DFT results

* ZrTiN (Pmn21): DFT (PBEsol) formation enthalpy -1.39 eV atom⁻¹
* LiEuO2(100) surface (Pnma), d_slab = 16.9 Å: HSE06 hybrid DFT largest single-site spin moment (m_max) 5.950 μ_B
* MgBi2F12 (P-1): PET-MAD-S 1.6+D3(BJ) (machine-learned potential) bulk modulus B0 25 GPa
* Ga4Al3P4As3 (R3m): HISS calculated widest band gap in the vicinity of the Fermi level 2.214 eV, calculated E_LUMO − E_HOMO 2.214 eV
* Ga2S3 (I41md): SevenNet-0 (machine-learned potential) bulk modulus B0 26 GPa; vs experiment: Ga2S3 (Cc): bulk modulus = 49 GPa (powder, high-pressure X-ray diffraction data of Lai et al.)
* Co8N (Fm-3m), O substitutional on N, 1/4 substitution: r2SCAN meta-GGA a 7.194 Å, average nearest-neighbor distance at the 6-coordinate dopant site 1.936 Å, change in cell volume per atom 0.903 %
* BaInTaO5 (C2/c), (010) surface, 9.7 Å film: HSE06 hybrid DFT ⟨dNN⟩ 1.981 Å, film thickness t from the outermost nuclear positions 8.619 Å, shortest interatomic distance 1.803 Å
* Ti2IrPtCu2Al2 (P-4m2), neutral Cu vacancy (site 1 of 2), 32-atom cell: HSE06 hybrid DFT near-Fermi-level density of states (DOS, window half-width ≈ 0.4 eV) 0.467 states/eV per atom
* ferroelectric LiNbO3 (R3c), Te substitutional on Li, 1/8 substitution: HSE06 hybrid DFT calculated widest band gap in the vicinity of the Fermi level 2.890 eV, calculated E_LUMO − E_HOMO 0.000 eV; vs experiment: undoped LiNbO3 (R3c): band gap = 3.97 eV (optical absorption edge)
* ullmannite-type IrBiS: PET-OMAD-S (machine-learned potential) bulk modulus B0 139 GPa
* LaYIrGa (Amm2): DFT (PBEsol) atomic volume 23.4 Å³ per atom
* Si9C (I-4), neutral H at an interstitial site, cell size N_atoms = 30: r2SCAN meta-GGA calculated widest band gap in the vicinity of the Fermi level 0.954 eV, calculated E_LUMO − E_HOMO 0.000 eV
* Hf6PdGa2(10-10) surface (P-62m), d_slab = 20.2 Å: r²SCAN+SOC work function 4.12 eV
* Zr6TiV3Ag2 (I4mm): DFT (PBEsol) (remark: doubtful) formation enthalpy 0.06 eV atom⁻¹
* Mg2Cd3Se3Te2 (R3m), (11-20) surface, 8.8 Å film: r²SCAN+rVV10 specific surface energy 0.43 J/m²
* Zr5Pb3P (P63/mcm), neutral vacant Zr site (17-fold site), cell size N_atoms = 36: r2SCAN meta-GGA mean outward relaxation of the nearest neighbours around the defect -0.039 Å, maximum host-atom displacement Δr_max 0.168 Å
* Rb2Cu2TiS4 (P42/mcm), Sb substitutional on Ti, 1/4 substitution: r2SCAN meta-GGA substitution energy E_sub 6.07 eV
* Mg2ScPd (F-43m), (110) surface, 9.4 Å film: HSE06 hybrid DFT near-Fermi-level density of states (DOS, window half-width ≈ 0.2 eV) 0.534 states/eV per atom
* In7GaSe8 (P3m1), neutral Ga interstitial, 48-atom cell: r²SCAN+D3(BJ) maximum host-atom displacement Δr_max 0.347 Å
* Ni2AgSn, (100) thin film, t_film ≈ 9 Å, surface ∥ parent {0001}_hex, Sb replacing the outermost Sn: r2SCAN meta-GGA work function 4.51 eV
* chalcopyrite AgAlS2, B substitutional on Al, 1/10 substitution: DFT-LDA (remark: doubtful: it includes the strain energy of another functional's geometry) substitution energy E_sub 2.08 eV
* Sr3SmRhO6 (R-3c): TASK largest single-site spin moment (m_max) 4.942 μ_B
* MgCd5S6 (R3), Zn substitutional on Cd (site 3 of 3), 1/20 substitution: PBEsol+D3(BJ) (remark: doubtful: it includes the strain energy of another functional's geometry) substitution energy E_sub -0.30 eV
* CaPd2Au4 (I4/mmm), Ga substitutional on Au, 1/16 substitution: PET-MAD-S 1.6 (machine-learned potential) substitution energy E_sub -0.62 eV
* CdIn2GeN4 (I-42m): r2SCAN meta-GGA single-crystal elastic constant C33 178.3 GPa, single-crystal elastic constant C44 96.23 GPa, Poisson's ratio from the Hill-averaged bulk and shear moduli 0.314, speed of sound (longitudinal, polycrystalline) 5.888 km s⁻¹, aggregate shear-wave velocity VS 3.064 km s⁻¹, elastic Debye temperature θD 419.8 K
* theta-TaN, As substitutional on N, 1/18 substitution: r2SCAN meta-GGA substitution energy E_sub 5.29 eV
* PbSnTe2(11-20) surface (R-3m), d_slab = 11.2 Å: PET-OMat-S (machine-learned potential) specific surface energy 0.33 J/m²
* MoAl5 (R-3c), Zn substitutional on Mo, doped with 12.5% zinc: vdW-DF3-opt1 near-Fermi-level density of states (DOS, window half-width ≈ 0.4 eV) 0.325 states/eV per atom
* LaMoO4 (I41/amd): r²SCAN+rVV10 magnetic moment per atom 0.17 μB/atom
* GaAl5As6 (Pmm2), neutral H at an interstitial site, 24-atom cell, chemical potentials of the pure elements: DFT-LDA (remark: doubtful: it includes the strain energy of another functional's geometry) defect formation energy 1.47 eV
* SrZn3Ga2 (P6/mmm), neutral vacant Ga site, cell size N_atoms = 36: HSE06 hybrid DFT near-Fermi-level density of states (DOS, window half-width ≈ 0.4 eV) 0.274 states/eV per atom
* CaPd2InGa, (100) film, about 9 Å thick (on the ordered crystal's own axes), with Sn for the outermost Ga: HSE12 work function 4.01 eV